First-principles data

Task: estimate the hybrid DFT (HSE06) result for sodium trititanate in P2_1/m (structure from r2SCAN relaxation).
Answer: theoretical minimum direct band gap 4.85 eV
In experiments on it, the optical gap is 3.7 eV (pristine, undoped, UV-vis diffuse reflectance).

Q: What does r2SCAN+rVV10 give for Ti4Ni2O in Fd-3m?
A: The a is 11.246 Å.
Experiment gives Ti4Ni2O (Fd-3m) a = 11.328 Å (diffraction).

Q: What does rVV10 give for cobalt(II) bromide in P-3m1?
A: The a is 3.779 Å and the c-axis length is 5.960 Å.
Experiment gives it a = 3.728 Å (CdI2 type).

Q: What does DFT (PBE) give for kyawthuite (BiSbO4) in C2/c?
A: The a is 12.167 Å, the b-axis length is 4.974 Å, the c-axis length is 5.653 Å and the crystallographic angle β is 103.47 °.
In experiments on BiSbO4 (C2/c), b = 4.878 Å (single crystal, single-crystal XRD, on the paper's own axes).

Task: estimate the r2SCAN+U result for olivine lithium nickel phosphate.
Answer: a 10.036 Å, b-axis length 5.852 Å and c-axis length 4.676 Å
In experiments on it, a = 10.032, b = 5.852, c = 4.678 Å (olivine, powder XRD, on the paper's own axes).

Q: What does PBE0 give for cubic sodium molybdate?
A: The atomic volume is 13.5 Å3/atom.
In the lab, it shows a volume of 13.50 Å³/atom (298 K, diffraction).

Task: estimate the AM05 result for SrSn2Se4 in Fdd2 (remark: it relaxed far from the starting structure).
Answer: atomic volume 30.1 Å3/atom
Measurements on it find a volume of 28.99 Å³/atom (293 K, diffraction).

Task: estimate the DFT (PBE) result for BaCu2GeS4 in P3121.
Answer: theoretical bandgap energy 0.92 eV
Measurements on it find a band gap of 2.49 eV (UV-vis diffuse reflectance).